DFT results

| Crystal | Space group | System | measured | Method | Remark | Result |
|---|---|---|---|---|---|---|
| 2H-MoTe<sub>2</sub> | - | atomically thin sheet, 2 monolayers | MoTe2 (P63/mmc): electron affinity 4.14 eV (film, 5.6 nm, UPS valence edge combined with the Tauc gap) | LDA | - | EA 4.12 eV |
| L10 AuCu(1 1 0) surface | P4/mmm, No. 123 | 16.0 Å thick film | - | PBE | - | workfunction 4.77 eV |
| wurtzite InP(11-20) surface | P6<sub>3</sub>mc, No. 186 | 8.3 Å thick film | InP (F-43m): electron affinity 4.4 eV (300 K) | r2SCAN | - | EA 3.76 eV |
| ThWB<sub>4</sub> | Cmmm, No. 65 | Ta-for-W substitution, 1 out of 4 | - | r2SCAN | - | electronic density of states near the Fermi level (within about 0.4 eV) 0.230 states/eV per atom |
| ScInCd<sub>2</sub>Al<sub>2</sub>O<sub>8</sub> | Pm, No. 6 | - | - | PBE | - | average distance between Sc and its 6 nearest neighbours 2.167 Å; average distance between In and its 6 nearest neighbours 2.213 Å |
| ordered Cs<sub>0.25</sub>K<sub>0.25</sub>Na<sub>0.5</sub> | P4/mmm, No. 123 | - | - | PBE+D3(BJ) | - | electronic density of states near the Fermi level (within about 0.4 eV) 0.659 states/eV per atom; ΔE<sub>mix</sub> vs. P4/mmm CsK<sub>3</sub> and P4/mmm CsNa<sub>3</sub> -3.868 meV atom⁻¹ |
| AlN | F-43m, No. 216 | - | band gap 5.34 eV (zincblende) | PW91 | - | calculated electronic band gap 3.34 eV |
| Pt | Fm-3m | (001) surface, 11.9 Å film | Pt (Fm-3m): mean surface energy 2.28 J/m² (at the melting point) | PET-OMAD-S (machine-learned potential) | - | surface energy 2.06 J m-2 |
| TiNiSi<sub>2</sub> | Pmn2<sub>1</sub>, No. 31 | - | - | PET-OMat-S (machine-learned potential) | - | enthalpy of formation -0.54 eV/atom |
| wurtzite HgTe | P63mc | (11-20) surface, 4.6 Å film | - | PBEsol | - | surface energy 0.13 J m-2 |
| TiSi2C3 | P3m1 | Hf substituting for Ti (site 1 of 2), 1 in 8 | - | HSE06 | - | calculated largest E<sub>g</sub> near the Fermi energy 1.995 eV; calculated HOMO-LUMO energy gap ΔE<sub>HL</sub> 1.995 eV |
| galena (PbS) | Fm-3m, No. 225 | (1 1 0) face, 4.2 Å thick film | - | PBEsol | - | surface energy 0.30 J m-2 |
| FeB-type HfSi(0 0 1) surface | - | 13.0 Å thick film | - | WC | - | electronic density of states near the Fermi level (within about 0.2 eV) 0.598 states/eV per atom |
| InSb-I(1 1 0) surface | - | 11.7 Å thick film | bulk InSb (sphalerite, F-43m): band gap 0.18 eV (at Γ) | r2SCAN+rVV10 | - | calculated electronic band gap 0.77 eV |
| ordered In<sub>0.4</sub>Al<sub>0.6</sub>As | Cm, No. 8 | neutral As vacancy (next to 4 Al), 30-atom supercell | - | PBEsol | doubtful | net μ<sub>spin</sub> per cell 0.362 μ_B; maximum atom-resolved spin moment 0.037 μ_B |
| MgTaNbO<sub>6</sub> | P-42<sub>1</sub>m, No. 113 | Mo-for-Nb substitution, 1 out of 4 | - | r2SCAN | doubtful: differences from other cells or methods may come from unequal k-meshes, smearings or other settings | maximum atom-resolved spin moment 0.523 μ_B |
| ordered MnSe<sub>0.5</sub>Te<sub>0.5</sub> | R3m, No. 160 | - | - | PET-OMat-S (machine-learned potential) | not the ground state | elastic stiffness constant C<sub>44</sub> 9.67 GPa |
| TaMoS<sub>4</sub> | Cm, No. 8 | atomically thin sheet, thickness 1 layer | - | rev-vdW-DF2 | - | workfunction 6.16 eV |
| VBGe2 | P3m1 | - | - | PET-MAD-S 1.6 (machine-learned potential) | - | elastic stiffness constant C<sub>44</sub> 19.75 GPa; Poisson's ratio (Voigt–Reuss–Hill average) 0.323; longitudinal sound velocity v<sub>l</sub> (polycrystalline) 4.614 km/s; v<sub>t</sub> (polycrystal) 2.359 km/s; elastic Debye temperature θ<sub>D</sub> 317.9 K |
| In2Ga2AsN3 | Fmm2 | - | - | SevenNet-0 (machine-learned potential) | - | G<sub>VRH</sub> 29.70 GPa; modulus of elasticity (Hill average) 79.80 GPa; highest zone-center phonon frequency of the computed cell 415.3 1/cm; ΔE<sub>mix</sub> vs. P-4m2 InGaN<sub>2</sub> and P-4m2 InGaAs<sub>2</sub> 196.5 meV atom⁻¹ |
| Pd | - | (10-10) film, about 9 Å thick, with Pt for the outermost Pd | - | LDA | - | electronic density of states near the Fermi level (within about 0.2 eV) 1.518 states/eV per atom |
| Na<sub>2</sub>SiO<sub>3</sub> | Cm, No. 8 | neutral O vacancy (4-fold site), 36-atom supercell, referenced to the pure elements | - | MACE-MPA-0 (machine-learned potential) | - | ΔE<sub>f</sub> 6.27 eV |
| ordered Al<sub>0.25</sub>In<sub>0.75</sub>N | P-43m, No. 215 | - | - | PBE | - | B<sub>0</sub> 138 GPa |
| GaAlSb2 | Cm | (010) surface, 5.6 Å film | - | WC | - | workfunction 4.34 eV |
| ThSbTe | P4/nmm, No. 129 | neutral antisite Te on the Th sublattice, 24-atom supercell, referenced to the pure elements | - | PBEsol | - | ΔE<sub>f</sub> 3.45 eV |
| CaMgSi(0 1 0) surface | Pnma, No. 62 | 8.8 Å thick film | bulk CaMgSi (Pnma): band gap 0.26 eV (photoemission) | LDA | - | calculated electronic band gap 0.28 eV |
| SiC<sub>3</sub> | P-4m2, No. 115 | - | - | PBEsol | - | cell volume per atom 7.9 Å3/atom |
| MgZnSiO4 | I212121 | - | - | mBJ | - | calculated largest E<sub>g</sub> near the Fermi energy 5.649 eV; calculated HOMO-LUMO energy gap ΔE<sub>HL</sub> 5.649 eV |
| PdNiGeSi(1 0 0) surface | Pmn2<sub>1</sub>, No. 31 | 10.0 Å thick film | - | PBEsol | doubtful: it includes the strain energy of another functional's geometry | surface energy 1.49 J m-2 |
| L10 FeNi | P4/mmm | (110) surface, 3.5 Å film | - | r2SCAN | - | workfunction 4.60 eV |
| CaZn<sub>3</sub>F<sub>8</sub> | Pm-3m, No. 221 | - | - | SevenNet-0 (machine-learned potential) | - | cell volume per atom 11.6 Å3/atom |
| TaNbP2 | Pc | neutral Ta-on-Nb antisite, 32-atom cell | - | PBEsol | - | mean radial displacement of the defect's first coordination shell (positive outward) -0.001 Å; maximum host-atom displacement 0.005 Å |